Rb2MgGeBr6 [#7] | at 0 K, r2SCAN+rVV10 | largest clamped Pockels coefficient r 46.59 pm/V | clamped n³r in the best direction 364.2 pm/V | largest clamped n³r over the permittivity along the field 27.10 pm/V
δ-aluminum oxyhydroxide [#31] | DFT (r2SCAN) (remark: without LO-TO splitting) | highest zone-center phonon frequency 2670 cm-1; vs expt.: AlO(OH) (boehmite, orthorhombic, Cmc21): highest zone-centre phonon 3290 cm⁻¹ (powder, 300 K, FTIR)
defect chalcopyrite zinc gallium selenide | r2SCAN+rVV10 (remark: without LO-TO splitting) | highest zone-center phonon frequency 259 cm-1; vs expt.: highest zone-centre phonon 259 cm⁻¹ (room-temperature Raman)
NbMo2ReTe8 [#25] | DFT (r2SCAN) | density-of-states mass of the electrons 2.73 mₑ | electron mass in the lightest direction 1.16 mₑ | electron mass in the heaviest direction 2.73 mₑ | electrons' distance to the next band at their edge 0.34 eV | density-of-states mass of the holes 2.01 mₑ | hole mass in the lightest direction 1.17 mₑ
PtZrSe4 [R-3m] | hybrid DFT (HSE06) | calculated least direct gap 1.56 eV
CaNb2O4 [#57] | DFT (r2SCAN) | density 5.48 g/cm³ | energy above competing phases -81 meV/atom | cohesive energy 6.69 eV/atom
LaN2 [I4/mmm] | DFT (r2SCAN) | volume 14.6 Å³/atom
Mg3Ga [#221] | DFT (r2SCAN) | density 2.95 g/cm³ | energy above competing phases 31 meV/atom | states at Fermi level 0.36 per eV per atom